Task: estimate the HSE12 result for In₅MnPt₆ (Immm, No. 71).
Answer: density of states within about 0.4 eV of the Fermi level 0.264 states/eV per atom, spin polarisation near the Fermi level 0.08 % and largest spin moment on one atom 4.567 μB

Q: What does MACE-MPA-0 (machine-learned potential) give for Ni₂AgAl₃ (P3m1, No. 156)?
A: The bulk modulus is 103 GPa.

Task: estimate the r2SCAN result for MgZrCo2 (Fm-3m) (+4.5% biaxial strain in the (110) plane, other dimensions held).
Answer: mean distance to the nearest neighbour 2.691 Å, shortest distance from Co to its first shell of neighbours 2.690 Å and longest distance from Co to its first shell of neighbours 2.772 Å

Q: What does PBEsol+SOC give for FeIn₄ (Im3̄m, No. 229)?
A: The net magnetic moment is 0.36 μB per atom.

Task: estimate the r2SCAN result for tristrontium tungstate (C2/m, No. 12).
Answer: volume 15.0 Å³ per atom

Q: What does HSE06 give for ordered ZnSi₀.₂₅Ge₀.₇₅O₃ (Cm, No. 8) (+3% biaxial strain in the (010) plane)?
A: The longest distance from Zn to its first shell of neighbours is 1.981 Å and the strain normal to the (010) plane is -0.259 %.

Q: What does BEEF-vdW give for Ru₂Ni₃ (Immm, No. 71)?
A: The density of states within about 0.2 eV of the Fermi level is 1.325 states/eV per atom.

Q: What does PBEsol give for HfTaZr₂Ge₂ (P4mm, No. 99) (remark: without LO-TO splitting)?
A: The highest zone-center phonon frequency is 275 cm⁻¹.

Q: What does rev-vdW-DF2 give for SNF3 (Pnma) (at 6 GPa)?
A: The volume is 11.9 Å³ per atom.

Task: estimate the HSE06 result for In₃S₄ (Fd3̄m, No. 227).
Answer: volume 24.1 Å³ per atom
As measured, it has a volume of 22.02 Å³/atom (diffraction).

Q: What does HSEsol give for NaBiSn₂O₆ (P4/mmm, No. 123)?
A: The calculated smallest direct gap is 4.333 eV.

Q: What does PBEsol give for ZrPdGa (P63/mmc) (remark: without LO-TO splitting)?
A: The highest zone-center phonon frequency is 254 cm⁻¹.

Q: What does HSE06 give for IrPt (Pm-3m) (remark: doubtful: it includes the strain energy of another functional's geometry)?
A: The formation energy is 0.39 eV per atom.

Q: What does LDA give for Ge₃SeTe₂ (P3m1, No. 156) (remark: doubtful)?
A: The hole mass (harmonic mean over directions) is 0.063 m_e.

Q: What does r²SCAN+D3(BJ) give for C₇H₃IN₄ (P2₁, No. 4) (at 1.5 GPa)?
A: The calculated band gap is 2.60 eV.

Task: estimate the rev-vdW-DF2 result for indium bismuthide (P6̄m2, No. 187).
Answer: volume 30.8 Å³ per atom
When InBi (P4/nmm) is measured, the volume is 29.88 Å³/atom (diffraction).

Task: estimate the PET-OMat-S (machine-learned potential) result for V3Cr3Ge2 (R32).
Answer: elastic constant C44 106.7 GPa, Poisson's ratio (Hill average) 0.276, longitudinal speed of sound in a polycrystal 6.816 km/s, transverse speed of sound in a polycrystal 3.794 km/s and elastic Debye temperature 539.3 K

Task: estimate the r2SCAN result for a sheet of NbSnSe4.
Answer: density of states within about 0.2 eV of the Fermi level 0.452 states/eV per atom

Q: What does PBEsol give for Y3O2 (R-3m)?
A: The formation energy is -2.33 eV per atom.

Task: estimate the HSE06 result for Mg₃Pt₂Cd₂ (R3̄m, No. 166) (on the lattice of Mg3Pt2In2).
Answer: elastic constant C33 105.8 GPa, elastic constant C44 19.82 GPa, Poisson's ratio (Hill average) 0.392, longitudinal speed of sound in a polycrystal 3.592 km/s, transverse speed of sound in a polycrystal 1.514 km/s and elastic Debye temperature 190.5 K

Q: What does G0W0+BSE give for SrInAlS₄ (P4/nbm, No. 125)?
A: The refractive index at 589 nm with excitons is 2.304.

Task: estimate the PET-MAD-S 1.6 (machine-learned potential) result for ordered Sc₁.₅In₀.₅BN₃ (Amm2, No. 38).
Answer: lowest optical phonon at the zone centre (negative if imaginary) -587.7 cm⁻¹

Task: estimate the GW (G₀W₀@PBEsol) result for ordered CdSe₀.₅S₀.₅ (Pmc2₁, No. 26).
Answer: calculated smallest direct gap 1.497 eV and median energy of the optical transitions 5.848 eV

Task: estimate the PBEsol result for ordered Hf₂Te₀.₅S₀.₅ (Pmma, No. 51).
Answer: density of states within about 0.4 eV of the Fermi level 0.463 states/eV per atom and energy relative to the P-6m2 order with 0% unlike pairs 49.02 meV/atom

Task: estimate the r2SCAN result for ordered Cd₀.₁₂₅Zn₀.₈₇₅S₀.₆₂₅Se₀.₃₇₅ (P3m1, No. 156).
Answer: formation energy -0.89 eV per atom

Task: estimate the r2SCAN result for Hf₅Ga₂C₃ (R3̄m, No. 166) (+0.8% biaxial strain in the (10-10) plane).
Answer: lattice constant a 3.279 Å, lattice constant c 50.03 Å, density 11.35 g/cm³, mean distance to the nearest neighbour 2.392 Å, shortest distance from Hf to its first shell of neighbours 2.223 Å and longest distance from Hf to its first shell of neighbours 2.358 Å

Q: What does r2SCAN give for Co₂Ni₃Al₃ (Amm2, No. 38) (at 10 GPa) (remark: doubtful: it relaxed to a cell whose proportions differ from the given one's by over 8%)?
A: The density of states within about 0.2 eV of the Fermi level is 0.447 states/eV per atom, the spin polarisation near the Fermi level is -11.50 % and the largest spin moment on one atom is 1.641 μB.

Task: estimate the MACE-MPA-0 (machine-learned potential) result for Sc₆Ag₂Ga₃Sn (I4mm, No. 107).
Answer: shear modulus (Hill average) 21.78 GPa, Young's modulus (Hill average) 59.07 GPa, elastic constant C11 107.8 GPa, elastic constant C12 28.94 GPa, elastic constant C13 66.68 GPa and elastic constant C33 78.31 GPa

Task: estimate the LDA result for AgSnBi (P4̄3m, No. 215).
Answer: density of states within about 0.4 eV of the Fermi level 0.532 states/eV per atom

Task: estimate the PBEsol result for ordered PdIrSi₀.₇₅Ge₀.₂₅ (I4mm, No. 107).
Answer: formation energy -0.47 eV per atom

Task: estimate the PBEsol result for Fe9Se10 (P-1) (remark: doubtful).
Answer: volume 18.2 Å³ per atom

Task: estimate the HSE06+D3(BJ) result for Ge3SSe3Te2 (P3m1) (-3.6% biaxial strain in the (0001) plane).
Answer: density of states within about 0.2 eV of the Fermi level 0.381 states/eV per atom